Simulation summary

PET-OMAD-S (machine-learned potential) predicts that Ga₂In₂BAs₅ (I4̄m2) (remark: without LO-TO splitting) has a top optical phonon of 522 cm-1.
r2SCAN predicts that wurtzite indium antimonide (P6₃mc) (+3.6% shear strain between [1-100] and [0001]) (remark: without LO-TO splitting) has a top optical phonon of 176 cm-1. In the lab, unstrained InSb (zincblende, F-43m) shows a highest zone-centre phonon of 179.6 cm⁻¹ (300 K, polarized micro-Raman).
HSE06 gives B19 PtV (+1.6% uniaxial strain along [010]) (remark: without LO-TO splitting) a top optical phonon of 236 cm-1.
r2SCAN predicts that B2NP (I-42d) (at 6 GPa) (remark: without LO-TO splitting) has a top optical phonon of 953 cm-1.